Task: estimate the r2SCAN-L result for a 2D sheet of W2S3Te [Cm] (1-layer-thick film) (remark: doubtful: it includes the strain energy of another functional's geometry).
Answer: enthalpy of formation -0.66 eV per atom

Task: estimate the DFT-PBEsol result for the point defect Pb(Ga) in hexagonal PuGa3 (site fraction 1/18) (remark: not the ground state).
Answer: ΔE_sub 0.85 eV

Q: What does DFT-PBEsol give for Sc2AlNbO7 [Cm] (remark: without LO-TO splitting)?
A: The highest-frequency Γ mode without LO–TO splitting is 959 cm^-1.

Task: estimate the DFT-PBEsol result for a neutral Fe vacancy in MnRuFeAl [R3m] (32-atom cell).
Answer: spin polarization near EF -3.97 %, net magnetic moment of the simulation cell (spin only) 0.512 μB and highest spin magnetic moment among all atomic sites 2.450 μB

Task: estimate the hybrid DFT (HSE06) result for the point defect S(Te)^0 in Zn3S2Te [Imm2] (30-site supercell).
Answer: theoretical widest DOS gap near the Fermi level EF 2.237 eV and theoretical gap between the highest occupied and lowest unoccupied levels 2.237 eV

Q: What does DFT (r2SCAN) give for Cu substituting for Au in Sr8RhAu2 [C2/m] (1 in 6)?
A: The ΔE_sub is 1.90 eV.

Q: What does DFT (r2SCAN) give for the (10-10) surface plane of Au7Ag2 [P-31m] (8.6 Å thick)?
A: The γ_surf is 1.05 J/m^2.

Q: What does DFT-PBEsol give for the (100) surface plane of Si7C [I-42m] (10.3 Å thick)?
A: The valence band maximum below the vacuum level is 4.77 eV.

Task: estimate the vdW-DF2 result for BaSrIr2Rh4In8 [P2/m] (remark: doubtful: it includes the strain energy of another functional's geometry).
Answer: enthalpy of formation -0.16 eV per atom

Task: estimate the hybrid DFT (HSE06) result for CaMoO4 [P2/c].
Answer: theoretical E_gap 4.36 eV
Experimentally, CaMoO4 (I41/a) has a band gap of 3.87 eV (powder, optical band gap).

Task: estimate the r2SCAN+rVV10 result for the (001) surface plane of MgFeF4 [C2/c] (3.6 Å thick).
Answer: total magnetic moment per atom 0.67 μ_B/atom

Q: What does mTASK give for the point defect Va(I)^0 in Ca2BiI [R-3m] (28-site supercell)?
A: The net magnetic moment of the simulation cell (spin only) is 1 μB and the highest spin magnetic moment among all atomic sites is 0.010 μB.